Compound  Space group  Case  Functional  Remark  Smallest direct quasiparticle gap from G0W0 on top of r2SCAN [eV]  E_g,dir − E_g (G0W0 on r2SCAN) [eV]  measured
HgCdIn₄Se₈  F4̄3m, No. 216  start: r²SCAN  G0W0@r2SCAN  -  0.90  0.22  -
RbLiHfO3  C2/c  -  G0W0@r2SCAN  -  6.89  0.03  -
OsSi₂  Cmce, No. 64  start: r²SCAN  G0W0@r2SCAN  -  1.43  0.17  -
W₂SeS₃  P6̄m2, No. 187  start: r²SCAN  G0W0@r2SCAN  -  1.52  0.03  -
MgBeTe₂  Pna2₁, No. 33  start: r²SCAN  G0W0@r2SCAN  -  3.96  0.00  -
VO(PO₄)  P4₂/mbc, No. 135  -  G0W0@r2SCAN  -  3.97  0.00  -
GaSe  C2/m, No. 12  start: r²SCAN  G0W0@r2SCAN  -  2.53  0.00  GaSe (2H epsilon layered hexagonal, P-6m2): smallest direct gap 2.02 eV (300 K, optical absorption)
NaLiNb₂Te₄  P3̄m1, No. 164  start: r²SCAN  G0W0@r2SCAN  -  1.22  0.40  -
TaVO₅  Pnma, No. 62  -  G0W0@r2SCAN  -  4.36  0.09  -
Y₂BeO₄  Pnma, No. 62  start: r²SCAN  G0W0@r2SCAN  -  6.52  0.00  -
KNdTe₂  R3̄m, No. 166  start: r²SCAN  G0W0@r2SCAN  4f levels left out  3.41  0.75  -
Ac2TeS2  P-3m1  start: r²SCAN  G0W0@r2SCAN  -  3.86  0.28  -
AlGeTe  R3̄m, No. 166  start: r²SCAN  G0W0@r2SCAN  -  1.39  0.00  -
Ba₂AlTaO₆  Fm3̄m, No. 225  start: r²SCAN  G0W0@r2SCAN  -  5.71  0.00  -
BaBeO₂  Cmce, No. 64  start: r²SCAN  G0W0@r2SCAN  -  6.52  0.13  -
PtSbAs  P2₁3, No. 198  start: r²SCAN  G0W0@r2SCAN  -  0.78  0.36  -